[DFT-PBEsol] TiGeSi [F222], (110) surface, 6.3 Å thick: surface energy σ = 1.85 J/m^2
[DFT-PBE] VTiC2 [R-3m], (10-10) surface, 5.2 Å thick: surface energy σ = 3.65 J/m^2
[vdW-DF-cx] magnesium indium selenide [R-3m], sheet, N = 2 layers: cleavage energy = 0.29 J/m^2
[DFT-PBEsol] Nb4CN3 [Fmm2]: density of electronic states g(E) within roughly 0.4 eV on either side of the Fermi level = 0.347 states/eV per atom
[DFT-PBEsol] Nb2V3TaN6 [P-6]: V/N = 10.3 Å3/atom
[DFT-PBEsol] cubic rubidium magnesium fluoride, neutral missing Mg atom (v_Mg), pure-element reservoirs, 40-atom supercell: ΔEf = 12.61 eV
[DFT-PBEsol] ZnMgSSe [R3m], (11-20) surface, 6.0 Å thick: avg. NN distance rNN = 2.355 Å, separation of the film's two opposite outermost atomic planes = 4.544 Å, closest atom–atom distance = 2.240 Å
[DFT-HSE06] Mo2S3Se [Pmn2_1]: theoretical maximum gap around the Fermi energy = 1.298 eV, theoretical occupied-unoccupied gap = 1.298 eV [experimental value: Mo2S3Se (alloy, P63/mmc): optical gap = 1.79 eV (1 layer, photoluminescence)]
[DFT-PBE] GaAlP2 [P-4m2], neutral P vacancy, 32-atom cell (remark: doubtful): total spin moment per cell = 0.448 μ_B, max. atomic spin moment ms = 0.045 μ_B
[DFT (LDA)] BiAlNi2 [Pmn2_1], (100) surface, 5.9 Å thick: avg. NN distance rNN = 2.412 Å, separation of the film's two opposite outermost atomic planes = 4.585 Å, closest atom–atom distance = 2.300 Å
[DFT (LDA)] CoIrGeSi [P2_1], (100) surface, 18.4 Å thick: E_vac − EF = 4.84 eV
[DFT (LDA)] rock-salt cadmium(II) oxide, neutral missing O atom (v_O), 32-atom simulation cell, Cd-rich chemical potentials (remark: doubtful: it includes the strain energy of another functional's geometry): ΔEf = 0.77 eV